DFT results

## CoPtNi3Al3 (space group P4mm), (110) surface, 4.0 Å film
r2SCAN results
theoretical band gap: 0.00 eV

## TaNiP (space group Pnma)
r2SCAN results
density of states within about 0.4 eV of the Fermi level: 0.304 states/eV per atom

## As2 Ga3 In1 N2 (space group #6), V_As^{×} (next to 4 Ga), 32-atom cell
OFR2 results
density of states within about 0.4 eV of the Fermi level: 0.090 states/eV per atom

## ScS (space group P63/mmc), Ti substituting for Sc, 1 in 18
HSE12s results
net spin moment of the cell: 2.405 μB
largest spin moment on one atom: 1.374 μB

## MnSb2O6 (space group P-31m), (11-20) surface, 10.4 Å film
PBEsol results
theoretical band gap: 0.00 eV
experimental value: MnSb2O6 (P321): band gap 1.78 eV (nanostructure, photoacoustic spectroscopy)

## dibarium trisilicate (Ba2Si3O8) (space group #14), (001) face, 13.9 Å film
r²SCAN+D4 results
electron affinity: 1.62 eV

## As2 B1 Ga3 N2 (space group #1)
HSE06 results
theoretical band gap: 0.00 eV

## Nb1 Si2 Ti3 (space group #42)
r2SCAN results
density of states within about 0.4 eV of the Fermi level: 0.552 states/eV per atom
energy of mixing from Ti2Si and Nb2Si in the I4/mcm structure: -22.48 meV/atom

## Mg3 Rh2 Ru1 Sn3(10-10) surface (space group #189), 6.5 Å film
PBEsol results
surface energy: 1.35 J/m²

## silver aluminium diselenide (AgAlSe2) (space group #156)
PBEsol results
theoretical smallest direct gap: 1.008 eV
experimental value: AgAlSe2 (I-42d): band gap 2.55 eV

## Ca2Pt4SnSi3 (space group P-4m2), neutral Si vacancy (4-fold site), 30-atom cell, from the pure elements
BLYP results
remark: doubtful: it includes the strain energy of another functional's geometry
formation energy: -0.60 eV

## Ga4 Pd1 Sc1 (space group #11), Ge_Ga (5-fold site), 1 in 16
r²SCAN+SOC results
density of states within about 0.4 eV of the Fermi level: 0.291 states/eV per atom

## Mg2NbIn (space group P4/mmm), Zn substituting for In, 1 in 8
SG4 results
substitution energy: 0.31 eV

## Au5 Co1, (101)-oriented film, about 11 Å thick ({331} on the underlying cubic axes), with Ag for the outermost Au
PBEsol results
density of states within about 0.2 eV of the Fermi level: 0.689 states/eV per atom
spin polarisation near the Fermi level: -50.61 %
largest spin moment on one atom: 1.859 μB

## Ba1 La2 O8 Sr1 V2 (space group #38)
HSEsol results
largest spin moment on one atom: 1.570 μB

## Mo3 W1 (space group #225)
MS-PBEl results
volume: 15.6 Å³ per atom

## Au7CuIn2Sb2 (space group Fmmm), Zn substituting for Au (6-fold site), 1 in 14
LDA results
remark: doubtful
density of states within about 0.4 eV of the Fermi level: 0.392 states/eV per atom

## CoTi2S4 (space group C2/m), (010) surface, 5.0 Å film
r2SCAN results
remark: doubtful
surface energy: 0.76 J/m²

## Mg2CdZn2Te5 (space group I-4m2), Cu substituting for Mg, 1 in 10
r2SCAN results
lattice constant a: 4.447 Å
lattice constant c: 31.90 Å
mean distance from the doped site to its 4 nearest neighbours: 2.604 Å
change in volume per atom: -1.144 %

## Ga1 Ge2 Mg1 Sr1 (space group #119), V_Ge^{×}, 25-atom cell, from the pure elements
PBEsol results
formation energy: 0.43 eV

## Ge3 Sc1(001) surface (space group #63), 9.5 Å film
r²SCAN+SOC results
work function: 4.33 eV

## Pt3 Yb1(111) surface (space group #221), 9.3 Å film
SOGGA results
remark: doubtful: it includes the strain energy of another functional's geometry
surface energy: 1.77 J/m²

## Al1 Mg2 Pd4 Y1 (space group #166)
PET-OMAD-S (machine-learned potential) results
bulk modulus: 101 GPa

## Mg5 Pd1 (space group #123), V_Mg^{×} (site 2 of 3), 24-atom cell, Pd-rich
MACE-MPA-0 (machine-learned potential) results
formation energy: 1.24 eV